First-principles data

According to rev-vdW-DF2, ZrSnS2Se2 (Pm, No. 6) has a calculated band gap of 0.00 eV.
According to TPSS, TiTaNbC3 (P3m1, No. 156) (at the lattice parameters of VTaNbC3) has a calculated band gap of 0.00 eV.
According to HSE06, zirconium(IV) oxide (Pca2_1, No. 29) has a calculated band gap of 5.60 eV. In experiments on ZrO2 (phase not stated), the band gap is 5.8 eV (gate oxide).
According to rSCAN, 2H-elemental silicon (uniaxial [0001] strain of +2.4%) has a calculated band gap of 0.73 eV. Measurements on unstrained Si (4-layer polytype, P63/mmc) find a band gap of 1.2 eV (optical transmission).
According to r²SCAN+D3(BJ), 2H delafossite copper indium oxide (under biaxial strain of +2.4% in the (0001) plane) has a calculated band gap of 0.68 eV.
At the PBE level, NiAs-type molybdenum mononitride (under biaxial strain of -2.4% in the (10-10) plane) shows a calculated band gap of 0.00 eV. In experiments on unstrained MoN (hexagonal, ordered, P63mc), the band gap is 0 eV (a metal, no gap).
At the r2SCAN level, aluminum orthoniobate (P2_1/c, No. 14) shows a calculated band gap of 1.97 eV.
According to LDA, Sn3SiO8 (Cmmm, No. 65) (at 10 GPa) has a calculated band gap of 1.45 eV.
According to HSE06@PBE, Cd3SSeTe (Imm2, No. 44) has a calculated band gap of 1.15 eV.
According to RPBE, MgMnF4 (Cmmm, No. 65) (uniaxial [010] strain of +3%) has a calculated band gap of 2.84 eV.
At the WC level, Ga2AlP2Sb (P3m1, No. 156) (at the lattice parameters of Ga2AlAs2Sb) shows a calculated band gap of 0.00 eV.
At the PBE0@PBE level, AuTeI (P21/c) (+1.5% biaxial strain in the (010) plane) shows a calculated band gap of 2.03 eV. In the lab, unstrained AuTeI (P21/c) shows an optical gap of 0.9 eV (approximate value, spectral reflectance).
At the LDA level, Cd2ZnSSe2 (Cm, No. 8) (under biaxial strain of +2% in the (100) plane) shows a calculated band gap of 0.44 eV.
At the HSE06@PBE level, BaSrHf2O6 (P4/mmm, No. 123) shows a calculated band gap of 5.41 eV.
According to PBEsol, KLaNbTiO6 (F-43m, No. 216) has a calculated band gap of 0.00 eV.
At the HSE06 level, Mn2P2S3Se3 (R3, No. 146) shows a calculated band gap of 2.58 eV.
According to PBEsol, cubic perovskite NiAgF3 (remark: doubtful) has a calculated band gap of 0.00 eV.
According to PBEsol, NbMo (Cmmm, No. 65) (applied [010]–[100] shear of +1.5%) has a calculated band gap of 0.00 eV.
According to HSE06@PBE, BiAlO3 (R-3c, No. 167) has a calculated band gap of 3.58 eV.
According to PBEsol, Mg3HgSeTe3 (R3m) (on the lattice of Cd3HgSeTe3) has a calculated band gap of 0.68 eV.
At the PBE0@PBE level, a sheet of AgBP2S6 (+1.5% biaxial strain in its plane) shows a calculated band gap of 2.99 eV.
At the RPBE level, SnCSi6 (P-42m, No. 111) (+2.25% strain along [001], no Poisson relaxation) shows a calculated band gap of 0.00 eV.
At the BLYP level, BaHfSi3O9 (P-6c2, No. 188) (under biaxial strain of +0.8% in the (0001) plane) shows a calculated band gap of 4.79 eV.
At the r2SCAN level, Ga4AlP5 (R3m) (+4.5% shear strain between [11-20] and [1-100]) shows a calculated band gap of 1.50 eV.
At the PBE0@PBE level, HfSSe (P3m1, No. 156) (+1% (0001) biaxial strain, out-of-plane dimension fixed) shows a calculated band gap of 2.17 eV.
At the PBEsol level, GaAlAsSb (P3m1, No. 156) shows a calculated band gap of 0.29 eV.
At the HSE06 level, La2Mn2N3Cl3 (P-6m2, No. 187) shows a calculated band gap of 0.00 eV.
At the PBE+D3 level, LiSiNO (Pca21) shows a calculated band gap of 5.32 eV.
At the HSE06 level, rhombohedral BaTiO3 (R3m) (+1.6% biaxial strain in the (10-10) plane, other dimensions held) shows a calculated band gap of 4.23 eV. Experimentally, unstrained BaTiO3 (tetragonal perovskite) has a band gap of 3.2 eV (approximate value).
According to PBE, Ba4SbNbS8 (C2/m, No. 12) (uniaxial [010] strain of -1.2%) has a calculated band gap of 0.00 eV.
At the PW91 level, Ti2NbMoN4 (P3m1, No. 156) shows a calculated band gap of 0.00 eV.
At the GW (G0W0@PBE) level, YAl4BN6 (P3m1, No. 156) (at 12 GPa) shows a calculated band gap of 3.84 eV.